Computed values

crystal; space group; case; lab value; method; remark; computed band gap Eg [eV]
Kr; Fm-3m; -; Kr (solid, Fm-3m): band gap = 11.7 eV; TASK; -; 11.45
NiAs-type NbS; -; uniaxial [11-20] strain of -0.75%; -; hybrid DFT (HSE06); -; 0.00
hexagonal perovskite BaNiO3; -; biaxial ε∥ = +1%, (11-20) plane; -; TPSSh; -; 2.54
Cd6Se4TeS; C222; -; -; hybrid DFT (HSE06); -; 1.49
Nb2O5; Pmma; -; Nb2O5 (phase not stated): band gap = 3.4 eV (approximate); hybrid DFT (HSE06); -; 2.70
Ba2LaRuO6; R-3; uniaxial [0001] strain of +1%; -; MGGAC; -; 1.24
TaW7; Cmmm; -; -; hybrid DFT (HSE06); -; 0.00
Sr3Sb2O8; R-3m; +2% biaxial strain in the (0001) plane; -; GW (G0W0 from r²SCAN); -; 4.99
Zr4Ta4SiGe3; Pm; -; -; DFT (PBEsol); -; 0.00
Ag5Al4; Immm; biaxial ε∥ = +2.4%, (010) plane; -; DFT (PBEsol); -; 0.00
In5AlN3As3; P3m1; [0001]–[11-20] shear strain: +4.5%; -; hybrid DFT (HSE06); -; 0.00
Th3P4-type Hf3N4; -; uniaxial [111] strain of +1.2%; "unstrained Hf3N4 (cubic Th3P4 type, I-43d): band gap = 1.8 eV (nearly direct; spectroscopy combined with theory, soft X-ray spectroscopy)"; HISS; -; 2.44
La3Fe2N6; I4/mmm; -; -; PBEsol+DMFT; -; 0.00
LiNbO3-type ZnTiO3; R3c; +2.25% shear strain between [0001] and [1-100]; unstrained ZnTiO3 (R-3): band gap = 3.1 eV; hybrid DFT (HSE06); -; 4.60
defect chalcopyrite MnGa2Se4; -; uniaxial ε_[001] = +1%, ε⊥ = 0; unstrained MnGa2Se4 (defective chalcopyrite, I-4): band gap = 2.67 eV (single crystal, 0 K, temperature-dependent optical absorption); TPSS; -; 1.12
Al3Ga3Sb4As2; P3m1; -; -; r²SCAN+rVV10; doubtful: the gap is so narrow that the bands may be crossed or inverted; 0.06
C6H8Te4; P1; at 4 gigapascals; -; evGW0@PBEsol; -; 1.23
A15 Cr3Rh; Pm-3n; -; band gap = 0 eV (A15, a metal, no gap); vdW-DF3-opt2; -; 0.00
Y2AgCd; P4/mmm; biaxial ε∥ = +2.4%, (001) plane; -; hybrid DFT (HSE06); -; 0.00
Cs2CuRhF6; Fm-3m; -; -; hybrid DFT (HSE06); -; 2.50
Zr2GeP3; P-4m2; cell parameters taken from Zr2GeAs3; -; hybrid DFT (HSE06); -; 0.00
Ru2CuAl6; C2/c; uniaxial [010] strain of -1%; -; hybrid DFT (HSE06); -; 0.00
HfMnCoPt; Pmmm; -; -; PBEsol+SOC; -; 0.00
BaScPd2Sb2; P-3m1; -; -; DFT (PBEsol); -; 0.00
CaScIrPt; Amm2; -; -; vdW-DF-C09; -; 0.00
ordered Hg0.2Cd0.8Se; I-4; -; -; hybrid DFT (HSE06); -; 1.20
Xe; Fm-3m; -; Xe (solid, Fm-3m): band gap = 9.33 eV; HSE06+D3; -; 7.38
stannite-type Ag2ZnSnS4; -; at 4.5 gigapascals; -; hybrid DFT (HSE06); -; 1.53
In4NAs3; P3m1; cell parameters taken from In4NP3; -; DFT (r2SCAN); -; 0.00
Al7P6Sb; Cm; uniaxial [010] strain of +1.5%; -; hybrid DFT (HSE06); -; 1.32
Fr4CuBr3; Cmmm; -; -; SCAN0; -; 3.42
IrPO2F6; Cmmm; -; -; HSE06+D3; -; 2.14